Calculated properties

## HfWC2 (P3m1, trigonal)
PET-OMat-S (machine-learned potential) results
formation energy: -0.02 eV/atom

## delta-TiCu (P4/mmm, tetragonal)
MACE-MPA-0 (machine-learned potential) results
formation energy: -0.05 eV/atom
measured: TiCu (P4/nmm): formation enthalpy -22.2 kJ/mol (powder, calorimetry)